Computed values

Compound  Symmetry  System  Functional  Remark  Result  experiment
wurtzite GaP  P6₃mc  (11-20) slab, 7.6 Å slab  HSE06@PBE  -  CBM depth below vacuum 3.52 eV  GaP (cubic, F-43m): electron affinity 3.8 eV
W₄Al₄BiSb₃  Imm2  -  PET-OMat-S (machine-learned potential)  -  ΔH_f 0.22 eV per atom  -
ordered Cd₀.₂₅Zn₀.₇₅S  Amm2  -  SevenNet-l3i5 (machine-learned potential)  -  volume per atom 22.7 Å³ per atom  -
W₅Mo  Cmmm  (010) slab, 8.9 Å slab  PBEsol  -  vacuum work function 4.90 eV  -
NiSi2  Fm-3m  (110) surface, 5.8 Å film  LDA  doubtful: it includes the strain energy of another functional's geometry  surface energy 1.71 J m⁻²  -
MnP-type IrSi  Pnma  (100) surface, 11.1 Å film  r2SCAN  -  vacuum work function 5.02 eV  IrSi (Pnma): work function 5.08 eV (photoemission in UHV)
LaAgSb₂  P4/nmm  -  WC  -  density of states within about 0.4 eV of the Fermi energy 0.280 states/eV per atom  -
IrWO₅  Amm2  (110) slab, 5.5 Å slab  PBE  -  vacuum work function 7.30 eV  -
ordered Ta₀.₅Nb₀.₅S₄  P422  Se atom occupying a S lattice site, 6.25% Se doping  optB88-vdW  -  density of states within about 0.4 eV of the Fermi energy 0.240 states/eV per atom  -
FeCu₃  P4/mmm  -  LDA  -  magnetic moment 0.64 μ_B/atom  -
ordered Mg₀.₅Cd₀.₅S  R3m  (11-20) slab, 6.1 Å slab  PBEsol  -  CBM depth below vacuum 3.68 eV  -
GaAl₂As₃  I-4m2  (100) slab, 6.0 Å slab  HSE06  -  CBM depth below vacuum 4.83 eV  -
Mg2Zn3O5  R3m  neutral Mg interstitial, 30-atom cell, from the pure elements  PET-OMat-S (machine-learned potential)  -  defect formation energy 0.75 eV  -
ordered Ga₀.₇₅Al₀.₂₅As  P-4m2  Sn atom occupying a Ga lattice site (site 2 of 2), biaxial ε_∥ = +1% on (001), 8.33% Sn  PBEsol  doubtful  cell parameter along the c axis 11.32 Å  -
ordered In₀.₅Al₀.₅P₀.₂₅As₀.₇₅  R3m  neutral P on the Al site (next to 1 As and 3 P), supercell size: 32 atoms, reference: pure elements  PET-OMat-S (machine-learned potential)  -  defect formation energy 2.41 eV  -
Ta3Ti2C5  C2/m  neutral C vacancy (site 3 of 3), 30-atom cell  LDA  -  density of states within about 0.4 eV of the Fermi energy 0.301 states/eV per atom  -